Simulation summary

Formula, Symmetry, Method, Result, experiment
PbFe12O19 (lead hexaferrite), "P63/mmc, #194", DFT-LDA, spin moment of iron 2.87 μ_B; spin moment of oxygen 0.08 μ_B, -
schreibersite (triiron phosphide), -, LAK, spin moment of iron 3.12 μ_B, "ordered moment 1.25 μB (for Fe, neutron diffraction)"